DFT results

According to DFT (r2SCAN), CsCaAs (space group P4/nmm) has an average volume per atom of 37.3 Å3/atom.

According to DFT-PBEsol, Sc3GaN4 (space group I4/mmm) (at 5 GPa) has an average volume per atom of 10.6 Å3/atom.

According to HISS, TiSi₅C₆ (space group P3m1) has an average volume per atom of 10.6 Å3/atom.

At the PET-OMAD-S (machine-learned potential) level, VSbO5 (space group C2/c) shows an average volume per atom of 14.6 Å3/atom.

According to DFT-PBEsol, fcc iridium (-0.8% axial strain in the [110] direction) has an average volume per atom of 14.0 Å3/atom. Measurements on unstrained Ir (Fm-3m) find a volume of 14.15 Å³/atom (diffraction).

At the SCAN level, TaRuAs (space group F4̄3m) ((111) biaxial strain, ε = +1.5%) shows an average volume per atom of 17.4 Å3/atom.

At the optPBE-vdW level, PH2F3 (space group Cmcm) shows an average volume per atom of 11.5 Å3/atom.

According to PET-OMat-S (machine-learned potential), ordered Ta₀.₅Nb₂.₅Si₂ (space group P4/m) has an average volume per atom of 16.1 Å3/atom.

At the PET-OMat-S+D3(BJ) (machine-learned potential) level, AuAlS2 (space group P2/c) (+0.75% uniaxial strain along [001]) shows an average volume per atom of 18.5 Å3/atom.

At the HSE12s+SOC level, TaPd₅ (space group Cmmm) ((010) biaxial strain, ε = +1.6%) shows an average volume per atom of 15.3 Å3/atom.

At the rVV10 level, InGa₂Te₂Se (space group Cm) shows an average volume per atom of 31.6 Å3/atom.

According to PET-OMAD-S+D3(BJ) (machine-learned potential), chalcopyrite zinc germanium phosphide (space group I4̄2d) has an average volume per atom of 19.1 Å3/atom. When it is measured, the volume is 20.05 Å³/atom (diffraction).